Calculated properties

Within DFT (LDA), Sr2HfGeO6 in Fm-3m (remark: doubtful) is found to have a hole eff. mass (directional harmonic avg.) of 1.157 m_e.
NiHI in P6_3/mmc, No. 194 (on the lattice of VHI) was studied in DFT-r2SCAN, where its calculated Eg equals 0.00 eV.
Within PET-OMAD-S (machine-learned potential), ordered InP0.8As0.2 in Cm, No. 8 is found to have an arithmetic mean of the Voigt and Reuss shear moduli of 30.32 GPa, an E_Hill of 78.35 GPa, a Poisson's ratio (Voigt–Reuss–Hill average) of 0.292, a Vickers hardness HV from an empirical formula of 4.579 GPa, a polycrystalline longitudinal elastic wave velocity vl of 4.568 km/s and a vt (polycrystal) of 2.476 km/s.
Within MACE-MPA-0 (machine-learned potential), KLiTa2O6 in Pmm2, No. 25 is found to have a formation enthalpy of -2.81 eV/atom.
Within DFT-HSE06, CSiO4 in F-43m, No. 216 is found to have a calculated minimum direct band gap of 7.569 eV.
CoAg in P-6m2 was studied in optB88-vdW (remark: doubtful: it includes the strain energy of another functional's geometry), where its formation enthalpy equals 0.46 eV/atom.
Pd2Si in Fm-3m was studied in DFT-PBE, where its lowest Γ-point phonon frequency excluding acoustic modes (imaginary reported as negative) equals 180.4 cm^-1.
Within B3LYP, Sc2InBN4 in P3m1, No. 156 is found to have a calculated Eg of 2.34 eV.
Within PET-OMAD-S (machine-learned potential), K2AgInBr6 in Fm-3m is found to have an atomic volume of 31.7 Å³ per atom.
ordered Ga0.75Al0.25P in Pmm2, No. 25 (+2.25% shear strain between [100] and [010]) was studied in PW91, where its calculated Eg equals 1.52 eV.
Within SevenNet-0 (machine-learned potential), YbMg2Bi2 in P-3m1, No. 164 is found to have an atomic volume of 30.8 Å³ per atom. As measured, it has a volume of 29.57 Å³/atom (173 K, diffraction).
Co3Ga2Sn2 in Cm, No. 8 was studied in SevenNet-l3i5 (machine-learned potential), where its atomic volume equals 16.3 Å³ per atom.